Computed values

With r²SCAN, we obtain for NbSiC2 in P3m1 a density of states within about 0.2 eV of the Fermi level of 0.574 states/eV per atom and a mean Fermi velocity of 2.994 10⁵ m/s.

With GGA-PBEsol, we obtain for AlIn in Cmmm an energy of formation of 0.19 eV/atom.

With MS2, we obtain for Al3AsP2 in P3m1 (uniaxial [0001] strain of -0.75%) an energy relative to the unstrained cell of 0.592 meV/atom and a uniaxial stress, positive in tension of -1.165 GPa.

Calculations on TiO2(B) in C2/m (+3.6% uniaxial strain along [010], other dimensions held) with DFT-LDA yield a calculated smallest direct gap of 2.803 eV. In experiments on unstrained TiO2 (anatase, I41/amd), the smallest direct gap is 3.5 eV.

Calculations on LuO7Si2Y in C2 (uniaxial [010] strain of +2.25%, laterally clamped) with GGA-PBEsol yield an energy relative to the unstrained cell of 3.643 meV/atom and a uniaxial stress, positive in tension of 4.505 GPa.

Calculations on AgCl2Li in R-3m (uniaxial [0001] strain of -1%) with PBE0@PBE yield a calculated band gap of 4.85 eV.

Calculations on HfO8Ti2V in Pmmm (uniaxial [001] strain of -2%) with GGA-PBEsol yield a lattice constant a of 3.036 Å, a lattice constant b of 6.514 Å, a lattice constant c of 6.413 Å, a density of 5.934 g/cm³, a mean distance to the nearest neighbour of 1.942 Å and a shortest distance from O to its first shell of neighbours of 1.916 Å.

Calculations on InP in P-6m2 with WC (remark: doubtful: it includes the strain energy of another functional's geometry) yield an energy relative to the R-3m structure of 245.2 meV/atom.

With GFN1-xTB (tight binding), we obtain for B5N6Sb in Amm2 a volume of 10.9 Å³/atom.

Calculations on CuIn2SbS2 in I-4m2 with PET-MAD-S 1.6 (machine-learned potential) yield a shear modulus (Hill average) of 20.67 GPa, a Young's modulus (Hill average) of 55.34 GPa, an elastic constant C11 of 97.97 GPa, an elastic constant C12 of 33.84 GPa, an elastic constant C13 of 47.72 GPa and an elastic constant C33 of 65.21 GPa.

Calculations on Co3LuP2 in P6/mmm with DFT-LDA (remark: doubtful: it includes the strain energy of another functional's geometry) yield an energy of formation of -0.91 eV/atom.

With GGA-PBE, we obtain for Ge3Sn in P-3m1 (+4.5% biaxial strain parallel to (0001)) an energy relative to the unstrained cell of 37.23 meV/atom and a mean in-plane stress, positive in tension of 4.485 GPa.

With revPBE, we obtain for a sheet of NbTe2 a density of states within about 0.2 eV of the Fermi level of 0.753 states/eV per atom.

With r2SCAN+D3(BJ), we obtain for beta-Hg3K2S8Sn2 a volume of 27.3 Å³/atom. Experimentally, Hg3K2S8Sn2 (Aea2) has a volume of 27.20 Å³/atom (293 K, diffraction).

With PET-OMAD-S (machine-learned potential), we obtain for AsGaInP in R3m an elastic constant C44 of 27.52 GPa, a Poisson's ratio (Hill average) of 0.292, a Vickers hardness (empirical estimate) of 4.590 GPa, a longitudinal speed of sound in a polycrystal of 4.545 km/s, a transverse speed of sound in a polycrystal of 2.464 km/s and an elastic Debye temperature of 283.5 K.

With r2SCAN0, we obtain for Bi2MnS4 in R-3m a net moment of 0.71 μB/atom.